Task: estimate the DFT (LDA) result for monoclinic ZrSn₃Se₈ (Cm) (remark: doubtful: it includes the strain energy of another functional's geometry).
Answer: formation enthalpy -0.58 eV per atom

Task: estimate the LDA (VWN) result for monoclinic Pt₂FeNi₂Si₂ (C2/m) (moments aligned in the same direction).
Answer: largest local magnetic moment (spin contribution) 1.664 μB

Task: estimate the CAM-B3LYP result for Zr2SnS6 (P-3m1).
Answer: theoretical energy gap 4.53 eV

Task: estimate the DFT-PBEsol result for cubic MgCo₆GaC₂ (Fm3̄m) (FM).
Answer: mean atomic volume 10.2 Å³/atom

Task: estimate the DFT-PBEsol result for tetragonal Cs₂NaVClF₅ (I4mm) (FM).
Answer: largest local magnetic moment (spin contribution) 1.778 μB

Q: What does PBEsol+SOC give for rhombohedral nickel chlorostannate (NiSnCl₆) (R3̄)?
A: The net magnetization is 0.25 μB per atom.

Task: estimate the r2SCAN+D3(BJ) result for C8H6Te2 (P21/c) (at 0.5 GPa).
Answer: reciprocal of the direction-averaged inverse hole effective mass 1.098 m_e

When Sr3SiO (Pnma) is measured, the optical gap is 0.84 eV (from a Tauc plot for a direct gap, at room temperature, by diffuse reflectance, on a pressed powder).
Q: What does DFT-HSE06 give for orthorhombic Sr₃SiO (Imma) (+1% biaxial (100) strain at constant perpendicular cell length)?
A: The theoretical min. direct gap is 0.643 eV, the strain energy E_s is 1.830 meV per atom and the mean biaxial stress (tension positive) is 1.234 GPa.

Task: estimate the DFT-r2SCAN result for tetragonal CaLaZn (I4mm) (+1.6% strain applied along the [100] axis).
Answer: electronic DOS in a window of about ±0.2 eV centered on the Fermi energy 0.885 states/eV per atom, mean carrier speed at the Fermi energy 2.751 10⁵ m/s, strain energy E_s 1.272 meV per atom and uniaxial normal stress (compression negative) 0.737 GPa

Task: estimate the DFT-r2SCAN result for rhombohedral HgAl₄Sb₄Te (R3m) (remark: doubtful: it includes the strain energy of another functional's geometry).
Answer: formation enthalpy -0.25 eV per atom

When UGa3 (Cu3Au type, Pm-3m) is measured, the density is 9.686 g/cm³ (X-ray density).
Task: estimate the DFT-PBEsol result for tetragonal UGa₃ (P4/mmm) (remark: not the ground state).
Answer: ρ 10.09 g/cc, mean distance to the closest neighbouring atom 2.958 Å, length of lattice vector a 4.184 Å, c lattice constant 4.205 Å and ⟨d_NN⟩ (Ga site, 12-fold coordination) 2.963 Å

Task: estimate the PET-MAD-S 1.6 (machine-learned potential) result for monoclinic CaSF₆ (C2/m).
Answer: formation enthalpy -2.43 eV per atom